Simulation summary

According to DFT-PBEsol, BaSrNCl (space group R3m) (with the lattice vectors of BaSrNBr) (remark: without LO-TO splitting) has a maximum zone-center phonon frequency (no LO-TO splitting) of 366 1/cm.
At the PET-OMat-S (machine-learned potential) level, BaMgAgN (space group F-43m) (remark: without LO-TO splitting) shows a maximum zone-center phonon frequency (no LO-TO splitting) of 160 1/cm.
At the MACE-MPA-0 (machine-learned potential) level, 4H-SiC (under uniaxial strain of +2.4% in the [1-100] direction) (remark: without LO-TO splitting) shows a maximum zone-center phonon frequency (no LO-TO splitting) of 871 1/cm. In experiments on unstrained SiC (3-layer polytype, F-43m), the highest zone-centre phonon is 795 cm⁻¹ (Raman).
At the vdW-DF level, AgH (space group P6₃mc) (remark: without LO-TO splitting) shows a maximum zone-center phonon frequency (no LO-TO splitting) of 909 1/cm.